Q: What does DFT (PBEsol) give for MgY2GeO6 (space group R-3)?
A: The Hill shear modulus is 63.23 GPa, the E_Hill is 164.5 GPa, the elastic tensor component C11 is 280.2 GPa, the elastic tensor component C12 is 123.1 GPa and the elastic tensor component C13 is 51.93 GPa.

Task: estimate the PET-OMAD-S (machine-learned potential) result for In3Al2P4Sb (space group Imm2).
Answer: Hill shear modulus 29.54 GPa, E_Hill 76.98 GPa, VRH Poisson's ratio 0.303, estimated Vickers hardness (empirical correlation) 4.460 GPa, longitudinal sound speed in the polycrystalline material 4.930 km/s and polycrystalline shear wave velocity 2.620 km/s

Q: What does PET-OMAD-S (machine-learned potential) give for rutile-type silica?
A: The Hill shear modulus is 202.7 GPa, the E_Hill is 490.3 GPa, the elastic tensor component C11 is 399.6 GPa, the elastic tensor component C12 is 192.4 GPa, the elastic tensor component C13 is 179.9 GPa and the elastic tensor component C33 is 687.0 GPa.
In experiments on it, the shear modulus is 228 GPa (Brillouin scattering), the Young's modulus is 536.2 GPa (single crystal, Hill average of measured single-crystal constants), the C11 is 453 GPa (stishovite (rutile structure), 298 K), the C12 is 211 GPa (stishovite (rutile structure), 298 K), the C13 is 203 GPa (stishovite (rutile structure), 298 K) and the C33 is 776 GPa (stishovite (rutile structure), 298 K).

Q: What does PET-OMat-S (machine-learned potential) give for Mo2SiGe (space group Cmmm)?
A: The Hill shear modulus is 52.68 GPa, the E_Hill is 143.3 GPa, the VRH Poisson's ratio is 0.360, the longitudinal sound speed in the polycrystalline material is 5.490 km/s, the polycrystalline shear wave velocity is 2.567 km/s and the Θ_D (elastic) is 347.4 K.